DFT results

Pt5Mo (P-62m); EAM (force field); mean atomic volume 15.4 Å³ per atom
InIrCa2O6 (C2/m); r2SCAN+rVV10; magnetization M 0.20 μB/atom
FePt5 (P4/mmm); PBEsol; mean atomic volume 14.5 Å³ per atom
Pt4VGe3 (I4/mmm); BEEF-vdW; mean atomic volume 16.2 Å³ per atom
Cl (elemental chlorine) (Pbca), under 6 GPa pressure; r2SCAN+rVV10 (remark: doubtful); average electron effective mass 0.87 mₑ
Zr2SrBa3S4Te4 (Amm2); SevenNet-l3i5 (machine-learned potential); ΔHf -1.73 eV/atom
GdNiBi2 (P4/nmm); MGGAC; magnetization M 1.78 μB/atom
In2Te3 (F-43m); r2SCAN+rVV10; mean atomic volume 35.8 Å³ per atom [experimental value: volume 35.18 Å³/atom (diffraction)]
In3Pt7 (C2/m), under 10 GPa pressure; r2SCAN; density of states within about 0.2 eV of the Fermi energy 0.501 states/eV per atom
Ga2Zn2YNa (P-3m1); r2SCAN; ΔHf -0.39 eV/atom
MoNbCN (P3m1); r2SCAN+rVV10 (remark: doubtful: it includes the strain energy of another functional's geometry); ΔHf -0.56 eV/atom
Ru5Cu3Ni (Imm2), biaxially strained by +1% in the (001) plane; PBEsol; density of states within about 0.2 eV of the Fermi energy 0.960 states/eV per atom; E(ε) − E(0) 3.419 meV atom⁻¹; mean in-plane stress σ∥ (positive = tensile) 4.445 GPa
CdHgMgTe3 (I4mm), at 1 GPa; PBEsol; computed bandgap energy 0.00 eV
TiCaGe2O7 (C2), biaxially strained by +1% in the (001) plane; vdW-DF-C09; computed bandgap energy 3.15 eV
GeSnSTe (I-4m2); PBEsol; ΔHf -0.18 eV/atom
NiLaAs2 (P4/nmm); r2SCAN; ΔHf -1.01 eV/atom